{"compound": "CaBeO2", "space_group": "I-42d", "method": "DFT (r2SCAN)", "formation energy [eV per atom]": -2.9}
{"compound": "Cd2I2Se", "space_group": "No. 166", "method": "r²SCAN+rVV10", "formation energy [eV per atom]": -0.7}
{"compound": "lithium aluminum hexafluoride (Li3AlF6)", "space_group": "No. 167", "method": "r²SCAN+rVV10", "formation energy [eV per atom]": -3.5, "measured": "Li3AlF6 (B): formation enthalpy = -808.7 kcal/mol (298 K)"}
{"compound": "C14 Laves phase Au2K", "space_group": "No. 194", "method": "DFT (r2SCAN)", "formation energy [eV per atom]": -0.3}
{"compound": "MgAg2Sb", "space_group": "Cmcm", "method": "DFT (PBEsol)", "formation energy [eV per atom]": -0.2}
{"compound": "Y4AsSe3", "space_group": "I4/mmm", "method": "DFT (r2SCAN)", "formation energy [eV per atom]": -2.0}
{"compound": "LaO3Tm", "space_group": "No. 62", "method": "DFT (r2SCAN)", "formation energy [eV per atom]": -3.9}
{"compound": "Zr3CoIr2Sn3", "space_group": "P-62m", "method": "DFT (r2SCAN)", "formation energy [eV per atom]": -0.7}
{"compound": "F7Na5", "space_group": "No. 166", "method": "DFT-LDA", "formation energy [eV per atom]": -2.4}
{"compound": "Rb6Zn2Te7", "space_group": "Cmmm", "method": "r²SCAN+rVV10", "formation energy [eV per atom]": -0.9}
{"compound": "Na5PdSb2", "space_group": "No. 166", "method": "DFT (r2SCAN)", "formation energy [eV per atom]": -0.5}
{"compound": "FO3ScSr2", "space_group": "No. 107", "method": "DFT (r2SCAN)", "formation energy [eV per atom]": -3.6}
{"compound": "O3STi2", "space_group": "No. 8", "method": "DFT (r2SCAN)", "formation energy [eV per atom]": -2.8}
{"compound": "S2Sb", "space_group": "No. 12", "method": "r²SCAN+rVV10", "formation energy [eV per atom]": -0.2}
{"compound": "GaNH2", "space_group": "P3m1", "method": "r²SCAN+D4", "formation energy [eV per atom]": -0.3}
{"compound": "Fr2Pb2O3", "space_group": "I213", "method": "r²SCAN+rVV10", "formation energy [eV per atom]": -1.4}
{"compound": "HO2Sm", "space_group": "No. 4", "method": "DFT (r2SCAN)", "formation energy [eV per atom]": -2.8}
{"compound": "ClILi2", "space_group": "No. 156", "method": "r²SCAN+rVV10", "formation energy [eV per atom]": -1.7}
{"compound": "MgSb2O6", "space_group": "P-31m", "method": "r²SCAN+rVV10", "formation energy [eV per atom]": -1.9, "measured": "MgSb2O6 (bystromite (tetragonal), P42/mnm): formation enthalpy = -1743 kJ/mol (powder, 298.15 K, high-temperature oxide melt solution calorimetry)"}
{"compound": "perovskite barium zirconium trisulfide", "space_group": "No. 62", "method": "r²SCAN+rVV10", "formation energy [eV per atom]": -2.2}
{"compound": "O3SbTh2", "space_group": "No. 139", "method": "DFT (r2SCAN)", "formation energy [eV per atom]": -3.3}
{"compound": "BaPtSr", "space_group": "No. 62", "method": "DFT (r2SCAN)", "formation energy [eV per atom]": -0.7}
{"compound": "Lu3H2O3I", "space_group": "R3m", "method": "r²SCAN+D3", "formation energy [eV per atom]": -2.5}
{"compound": "AlLi2Ni4Si", "space_group": "No. 123", "method": "DFT (r2SCAN)", "formation energy [eV per atom]": -0.4}
{"compound": "As4Ca3Y5", "space_group": "No. 166", "method": "DFT (r2SCAN)", "formation energy [eV per atom]": -1.2}
{"compound": "CuS2Sc", "space_group": "No. 156", "method": "DFT (r2SCAN)", "formation energy [eV per atom]": -1.5}
{"compound": "CuH2Ti2", "space_group": "No. 139", "method": "DFT (r2SCAN)", "formation energy [eV per atom]": -0.3}
{"compound": "Ca2Pt", "space_group": "No. 225", "method": "r²SCAN+rVV10", "formation energy [eV per atom]": -0.8}
{"compound": "CdSiTe4Tl2", "space_group": "No. 121", "method": "DFT (PBEsol)", "formation energy [eV per atom]": -0.2}
{"compound": "TaCoSi", "space_group": "Pnma", "method": "DFT (r2SCAN)", "formation energy [eV per atom]": -0.7}
{"compound": "O4SbTl5", "space_group": "No. 10", "method": "optB86b-vdW", "formation energy [eV per atom]": -0.7}
{"compound": "aurous sulfate (Au2SO4)", "space_group": "No. 68", "method": "r²SCAN+D4", "formation energy [eV per atom]": -0.7}